First-principles data

## LiWSbO₆ in P4̄2₁m
r2SCAN results
self-trapping energy of the hole polaron: 0.37 eV
energy of the self-trapped hole level above the valence band maximum: 1.47 eV

## Y₆PtCl₁₀ in P1̄
r²SCAN+rVV10 results
enthalpy of formation: -2.3 eV per atom

## Ti2Nb4N3Cl4F2 in C2/m
r²SCAN+D4 results
theoretical density: 5.24 g cm⁻³
density of states at the Fermi level: 0.295 per eV per atom

## PbPrO in P4/nmm
r2SCAN results
V/N: 24 Å³/atom

## Cs₂WO(O₂)F₄ in Cmc2₁
r²SCAN+rVV10 results
theoretical density: 5.07 g cm⁻³
E_hull (compound itself excluded from the hull): 75 meV atom⁻¹

## Mn₂Fe₃As₄ in P4₂/m
r2SCAN results
⟨γ⟩_Wulff: 0.63 J/m2
area fraction of the dominant facet family in the Wulff shape: 69 %
flatness of the Wulff construction: 1
elongation of the equilibrium crystal shape: 1.87
degree of sphericity of the equilibrium crystal habit: 0.83
formation energy ΔEf for a 5 nm crystallite: -0.108 eV per atom

## SrGeTe₂ in R3̄m, neutral Te vacancy (V_Te), Te-rich growth conditions
r²SCAN+rVV10 results
defect formation enthalpy ΔHf: 3.1 eV

## wurtzite GaN
HSE06 results
V/N: 11 Å³/atom
experiment: volume 11.52 Å³/atom (diffraction)

## SrNi₂Ge₂ in I4/mmm
PBEsol results
net magnetization: 0.0 μ_B/atom

## CeThO₄(011̄4) in P3̄m1
r²SCAN+rVV10 results
E_surf: 1.3 J/m2

## GeS in R-3
the study of doping limits (r²SCAN+rVV10, against HSE06's band edges) results
p-type Fermi-level pinning energy above the valence-band maximum: -0.66 eV
n-type pinning energy below the CBM: 0.04 eV

## MgTa5N6 in P63/mmc
r2SCAN results
net magnetization: 0.0 μ_B/atom

## Sr₂CoRuO₆ in P4/mbm, neutral O vacancy (V_O), O-rich growth conditions
r2SCAN results
defect formation enthalpy ΔHf: 2.0 eV

## epsilon-InSe
DD-r²SCANH with spin-orbit coupling results
excess of the smallest direct bandgap over the fundamental bandgap at the DD-r2SCANH level: 0.00 eV

## PdRuTe₄(100) in P2₁/c, sites: 2
RPA, on RPBE's structures results
RPA adsorption energy of CO: -1.45 eV

## AlP in P6₃mc
r²SCAN+rVV10 results
modulus of rigidity: 50 GPa
elastic modulus (E): 128 GPa